Compound	Space group	Case	Method	Calculated Eg [eV]	experiment
gamma-GaSe	R3m	at 1.5 GPa	DD-r²SCANH	1.9	GaSe (R3m) at ambient pressure: band gap 2.0 eV
Mo2HfSe6	C2/m	-	r²SCAN+rVV10	0.0	-
SrTa2O6	P-31m	+1.2% biaxial strain in the (10-10) plane	hybrid DFT (HSE06)	6.0	unstrained SrTa2O6 (orthorhombic, Pnma): band gap 4.4 eV
RhBiS	P213	at 3 GPa	hybrid DFT (HSE06)	1.0	-
tetragonal Y3ZrRh4	P4/mmm	-	DFT (PBEsol)	0.0	-
Cs2Na2Mg4Sb3As	I4mm	-	HISS	1.5	-
hexagonal ordered Hf2In0.5Ga0.5N	P-6m2	-	hybrid DFT (HSE06)	0.0	-
monoclinic ScAgTeSe	P2/m	-	DFT (r2SCAN)	0.4	-